DFT results

compound  symmetry  system  functional  remark  result  experiment
quadruple perovskite Fe4Cu3LuO12  -  -  PBE  -  formation energy -1.29 eV per atom  -
MnMgGd2O6  R-3  -  r2SCAN+U+rVV10  -  largest atomic moment 6.86 μB; magnetisation 0.00 T; lead of parallel spins over the best other order -3 meV per magnetic atom  -
NbVNi2Pt2  P4/mmm  no spin  r2SCAN  -  formation energy -0.42 eV per atom  -
NH4PBr4  C2/m  -  r2SCAN+D4  -  formation energy -0.49 eV per atom  -
CeCs2At6  C2/m  -  r2SCAN+rVV10  -  magnetic moment 0.00 μB per atom  -
Gd2Pd3Pt3  Im-3m  -  r2SCAN  the magnetic order is undecided  magnetic moment 0.00 μB per atom  -
TiZr2NaF11  C2/m  -  r2SCAN  -  density 3.49 g/cm³  -
BaZnO4H4  P4bm  -  r2SCAN+rVV10  -  formation energy -1.62 eV per atom  -
L12 Fe3Pt  Pm-3m  -  PBEsol  -  magnetic moment 0.00 μB per atom  Fe0.75Pt0.25 (alloy, Fm-3m): saturation moment per atom 2.2 μB (magnetization)
Pd3Pb2S2  R-3m  -  r2SCAN  -  density 9.08 g/cm³; energy above competing phases 9 meV/atom; states at Fermi level 0.26 per eV per atom  Pd3Pb2S2 (laflammeite, monoclinic): density 9.41 g/cm³ (natural mineral, calculated from X-ray cell)
In2CdS4  Fd-3m  -  PBE  -  volume 23.9 Å³ per atom  volume 22.48 Å³/atom (diffraction)
LaO2H  P2_1  -  r2SCAN+rVV10  -  volume 13.1 Å³ per atom  -
CeCsS2  R-3m  -  r2SCAN  -  formation energy -2.13 eV per atom  -
Mn2Ge3O8  P6_3/mmc  -  r2SCAN+U+rVV10  -  formation energy -1.91 eV per atom  -
TiRh3Te6  P-31c  -  r2SCAN  -  largest atomic moment 0.83 μB; magnetisation 0.06 T; size of the spin polarisation at Fermi level 72 %; lead of parallel spins over the best other order 21 meV per magnetic atom  -
V7MgO8  Fm-3m  -  r2SCAN  -  volume 9.8 Å³ per atom  -
W2Mg3Cl12  P-31m  -  r2SCAN+rVV10  -  computed least direct gap 2.32 eV  -
BaCuSi2O6  I4/m  -  r2SCAN  -  magnetic moment 0.00 μB per atom  -
Ti2N2IBr  P2/c  -  r2SCAN+rVV10  -  bulk modulus 45 GPa  -
Bi2LuLi3  I-42d  -  HSE06  -  computed least direct gap 1.77 eV  -
Ba(OH)2·H2O  Pmc21  -  PBE  -  formation energy -1.48 eV per atom  Ba(OH)2(H2O) (phase not stated): formation enthalpy -299 kcal/mol (298 K)
Cd2CN2F2  P2/m  -  HSE06  -  computed least direct gap 3.17 eV  -
K5HCl4  I4/m  -  HSE06  -  computed band gap 5.22 eV  -
BaBr2F8  I422  -  PBEsol  -  density 3.55 g/cm³  -
InNaRb2Br6  Fm-3m  -  r2SCAN+rVV10  -  magnetic moment 0.00 μB per atom  -
Tl2Rh3Y  P-3m1  -  r2SCAN  -  density 12.33 g/cm³; energy above competing phases 21 meV/atom; cohesive energy 4.48 eV/atom; states at Fermi level 0.64 per eV per atom  -
InMg3NaTe5  C222_1  -  r2SCAN+rVV10  -  density 4.04 g/cm³; energy above competing phases 26 meV/atom; cohesive energy 3.06 eV/atom  -
CuRbO2  Cmcm  -  r2SCAN  -  magnetic moment 0.00 μB per atom  -
Y7FeI12  R-3  -  r2SCAN+rVV10  -  density 5.02 g/cm³; energy above competing phases -4 meV/atom; cohesive energy 4.00 eV/atom  -
Sc2CaO4  Fd-3m  -  r2SCAN+U  -  computed least direct gap 4.55 eV  -
Tl3SbTeSe2  P3_1  -  r2SCAN+rVV10  -  magnetic moment 0.00 μB per atom  -
Cs2I  Pnma  -  PBE  -  volume 81.8 Å³ per atom  -